First-principles data

When monoclinic BeBr3Cs (space group C2/m, No. 12) is calculated with PET-OMat-S (machine-learned potential), the volume is 36 Å3/atom.
We ran WC on rhombohedral La2O6PbSr (space group R-3, No. 148) and found that its volume is 17 Å3/atom.
When trigonal AsTe2Y3 (space group P-3m1, No. 164) ((0001) in-plane biaxial strain of +1.5%) is calculated with LDA, the volume is 26 Å3/atom.
We ran PET-OMAD-S (machine-learned potential) on rhombohedral GeMgN2 (space group R-3m, No. 166) (+0.5% axial strain in the [11-20] direction) and found that its volume is 9 Å3/atom.
We ran SOGGA on tetragonal Fe2P (space group I4/mcm, No. 140) and found that its volume is 11 Å3/atom. As measured, Fe2P (P-62m) has a volume of 11.42 Å³/atom (85 K, diffraction).
We ran rigid-ion Morse (force field) on orthorhombic Ca2O3Zn (space group Immm, No. 71) and found that its volume is 13 Å3/atom.
We ran PET-MAD-S 1.6 (machine-learned potential) on InGa5P6 (space group P-4m2) and found that its volume is 21 Å3/atom.
When cubic AgNaS (space group F-43m, No. 216) is calculated with PBEsol+D3(BJ), the volume is 19 Å3/atom.
We ran SG4 on orthorhombic GaMgPd2 (space group Cmcm, No. 63) and found that its volume is 15 Å3/atom.
When trigonal AsGa3Sb2 (space group P3m1, No. 156) is calculated with r²SCAN+SOC, the volume is 27 Å3/atom.
We ran r²SCAN+rVV10 on ZrSi2 (space group Cmcm) (-3% biaxial strain in the (001) plane) and found that its volume is 16 Å3/atom. In the lab, unstrained ZrSi2 (Cmcm) shows a volume of 16.71 Å³/atom (diffraction).
When Z-phase TaCrN (space group P4/nmm) is calculated with OFR2, the volume is 11 Å3/atom.
We ran r²SCAN+D3(BJ) on trigonal CdMgTe6Zn4 (space group P3m1, No. 156) and found that its volume is 30 Å3/atom.
We ran PBEsol+U on CaMg6In2 (space group P4/mmm) and found that its volume is 25 Å3/atom.
When tetragonal Al2Co3Nb (space group P4/mmm, No. 123) (P = 5 GPa) is calculated with LDA, the volume is 12 Å3/atom.
We ran MACE-MPA-0+D3(BJ) (machine-learned potential) on monoclinic ordered VI0.75Br1.25 (space group Cm, No. 8) (remark: not the ground state) and found that its volume is 29 Å3/atom.